* V2Ni3Pd3 [Fmmm], cell parameters taken from V2Pd3Au3: r²SCAN+rVV10 (remark: doubtful) density of states N(E) averaged over approximately E_F ± 0.2 eV 1.132 states/eV per atom, spin polarization ratio near the Fermi energy 83.17 %, largest on-site spin moment 2.272 μB
* InRuGa [Cmcm]: DFT (r2SCAN) (remark: doubtful: the average over energy may be far from the value at the Fermi level itself, and can even change the other way) density of states N(E) averaged over approximately E_F ± 0.2 eV 0.318 states/eV per atom
* Mn3Co4 [I4/mmm]: DFT (r2SCAN) density of states N(E) averaged over approximately E_F ± 0.2 eV 0.733 states/eV per atom, spin polarization ratio near the Fermi energy 40.99 %, largest on-site spin moment 3.359 μB
* Si5CSn4 [R3m], biaxially strained by +0.5% in the (11-20) plane: DFT (PBEsol) density of states N(E) averaged over approximately E_F ± 0.2 eV 0.101 states/eV per atom, elastic strain energy 0.506 meV atom⁻¹, mean in-plane stress (negative in compression) 0.729 GPa
* RuCoSi [P4/nmm], biaxially strained by -3% in the (001) plane: DFT (r2SCAN) density of states N(E) averaged over approximately E_F ± 0.2 eV 0.762 states/eV per atom, spin polarization ratio near the Fermi energy -16.57 %, largest on-site spin moment 1.134 μB
* Y3Ru2In [P4/mmm]: TM density of states N(E) averaged over approximately E_F ± 0.2 eV 0.533 states/eV per atom
* Ga2AlN2P [P3m1]: r²SCAN+SOC density of states N(E) averaged over approximately E_F ± 0.2 eV 0.058 states/eV per atom
* K2BaIrO5 [Immm], biaxially strained by +0.5% in the (001) plane: SG4 density of states N(E) averaged over approximately E_F ± 0.2 eV 0.733 states/eV per atom, elastic strain energy 0.434 meV atom⁻¹, mean in-plane stress (negative in compression) 1.099 GPa
* Hf2FeIr3 [Cmmm], under uniaxial strain of +1.5% in the [001] direction, other dimensions fixed: DFT-LDA density of states N(E) averaged over approximately E_F ± 0.2 eV 0.845 states/eV per atom, spin polarization ratio near the Fermi energy -35.06 %, largest on-site spin moment 1.723 μB
* B2 TiAu [Pm-3m]: HSEsol density of states N(E) averaged over approximately E_F ± 0.2 eV 0.506 states/eV per atom, spin polarization ratio near the Fermi energy 15.11 %, largest on-site spin moment 0.985 μB [experimental value: TiAu (orthorhombic Pmma): ordered moment = 0.15 μB (for Ti, neutron diffraction)]
* NbS2 [R-3m], under uniaxial strain of +4.5% in the [1-100] direction, other dimensions fixed: rVV10 density of states N(E) averaged over approximately E_F ± 0.2 eV 0.712 states/eV per atom, average electron speed at the Fermi level 3.823 10⁵ m/s, elastic strain energy 16.77 meV atom⁻¹, uniaxial tensile stress (negative in compression) 5.652 GPa
* Mn2Fe3Al4 [P-3m1]: DFT (PBEsol) density of states N(E) averaged over approximately E_F ± 0.2 eV 0.887 states/eV per atom, spin polarization ratio near the Fermi energy -25.24 %, largest on-site spin moment 1.699 μB, shear modulus (VRH average) 70.84 GPa, modulus of elasticity (Hill average) 185.4 GPa, elastic tensor component C11 311.2 GPa
* LiAu4 [Immm]: vdW-DF-cx density of states N(E) averaged over approximately E_F ± 0.2 eV 0.281 states/eV per atom
* CdGaPTe [R3m]: DFT (PBEsol) density of states N(E) averaged over approximately E_F ± 0.2 eV 0.062 states/eV per atom
* Pb2Hg3Se2Te3 [C2/m]: r²SCAN-L density of states N(E) averaged over approximately E_F ± 0.2 eV 0.126 states/eV per atom
* Fe3Pt2PdNi2 [Pmmm]: optB88-vdW density of states N(E) averaged over approximately E_F ± 0.2 eV 0.683 states/eV per atom, spin polarization ratio near the Fermi energy -42.89 %, largest on-site spin moment 2.888 μB
* A15 Ta3Au [Pm-3n]: DFT (PBEsol) density of states N(E) averaged over approximately E_F ± 0.2 eV 1.466 states/eV per atom
* Sr2RhCdN [P4/mmm], uniaxially strained by -1% along [001]: DFT (r2SCAN) density of states N(E) averaged over approximately E_F ± 0.2 eV 0.371 states/eV per atom, elastic strain energy 1.979 meV atom⁻¹, uniaxial tensile stress (negative in compression) -2.365 GPa
* MoZn4Cd2 [I4/mmm]: PBEsol+SOC (remark: doubtful: the average over energy may be far from the value at the Fermi level itself, and can even change the other way) density of states N(E) averaged over approximately E_F ± 0.2 eV 0.723 states/eV per atom
* CeN [Fm-3m], +1% biaxial strain in the (111) plane: DFT-LDA density of states N(E) averaged over approximately E_F ± 0.2 eV 1.458 states/eV per atom, average electron speed at the Fermi level 1.960 10⁵ m/s
* Hf3B2 [P4/mbm], cell parameters taken from Ta3B2: hybrid DFT (HSE06) density of states N(E) averaged over approximately E_F ± 0.2 eV 0.627 states/eV per atom, shear modulus (VRH average) 145.5 GPa, modulus of elasticity (Hill average) 372.5 GPa, elastic tensor component C11 474.4 GPa, elastic tensor component C12 176.1 GPa, elastic tensor component C13 210.6 GPa
* Ce2NiRh5B2 [I4/mmm]: optPBE-vdW density of states N(E) averaged over approximately E_F ± 0.2 eV 1.443 states/eV per atom, spin polarization ratio near the Fermi energy 79.88 %, largest on-site spin moment 0.474 μB
* Pd2NiIn4 [R-3m]: hybrid DFT (HSE06) density of states N(E) averaged over approximately E_F ± 0.2 eV 0.390 states/eV per atom
* Zr6PtAl2 [P-62m]: DFT (PBEsol) density of states N(E) averaged over approximately E_F ± 0.2 eV 1.074 states/eV per atom